Calculated properties

When intermetallic TiWZn6 (P4/mmm, #123) (+3% biaxial strain in the (001) plane) is calculated with PET-OMat-S (machine-learned potential), the volume per atom is 15 Å3/atom.
When Ga2NP (Cm, #8) (+1% uniaxial strain along [100]) is calculated with PET-OMat-S (machine-learned potential), the E_strained − E_unstrained is 0.833 meV per atom and the applied uniaxial stress (σ > 0 for tension) is 1.684 GPa.
We ran DFT (PBE) on LaLuO3 (lanthanum lutetium oxide) (P3m1, #156) (+2.25% shear strain between [0001] and [1-100]) and found that its E_strained − E_unstrained is 1.399 meV per atom and its shear component of the stress tensor is 1.335 GPa.
We ran SCAN on GeSnO2 (Imma) (remark: doubtful) and found that its hole effective mass (harmonic mean over directions) is 1.413 m0.
We ran DFT (PBEsol) on the titanium palladium silicide TiPdSi2 (Pmc2_1, #26) and found that its enthalpy of formation is -0.6 eV atom⁻¹.
We ran DFT (PBE) on scheelite-type sodium lanthanum double tungstate (I-4, #82) (+3% uniaxial strain along [001]) and found that its avg. transverse strain ε_T is -0.646 %.
We ran DFT (PBE) on intermetallic RhCu (Cmmm, #65) (at 12 GPa) and found that its calculated E_gap is 0.0 eV.
We ran Stillinger-Weber (force field) on Zn2Cd2S3Se (P3m1, #156) and found that its volume per atom is 23 Å3/atom.
We ran PBE+D3(BJ) on K3TeF (Pm-3m, #221) and found that its hole effective mass (harmonic mean over directions) is 0.678 m0.
We ran DFT-LDA on antifluorite dimagnesium stannide and found that its calculated E_gap is 0.0 eV. In the lab, it shows a band gap of 0.36 eV.
When the gallium aluminum antimonide GaAl3Sb4 (Pmm2, #25) is calculated with DFT (PBEsol) (remark: doubtful: the k-mesh, or the interpolation on it, may be too coarse), the N(E) within ~0.2 eV of E_F is 0.613 states/eV per atom.
We ran PET-OMat-S (machine-learned potential) on the neodymium nickel oxide Nd2NiO4 (I4/mmm, #139) (-2% biaxial strain in the (110) plane) and found that its E_strained − E_unstrained is 10.65 meV per atom and its half-trace of the in-plane stress tensor (compression negative) is -6.340 GPa.
We ran DFT (PBEsol) on intermetallic NbTaAl6 (Cmmm, #65) and found that its enthalpy of formation is -0.4 eV atom⁻¹.
We ran DFT-LDA on the copper aluminum tungsten oxide CuAlW2O8 (P2, #3) and found that its volume per atom is 10 Å3/atom.
We ran PW91 on tetragonal perovskite monostrontium ruthenate (I4/mcm, #140) and found that its N(E) within ~0.2 eV of E_F is 0.446 states/eV per atom, its spin polarisation in the vicinity of the Fermi level is -29.53 % and its largest on-site spin moment is 1.198 μB. Measurements on SrRuO3 (Pnma) find an ordered moment of 1.4 μB (for Ru, neutron powder diffraction).
When Mg2SSe (P-4m2, #115) is calculated with PET-MAD-S 1.6 (machine-learned potential), the volume per atom is 24 Å3/atom.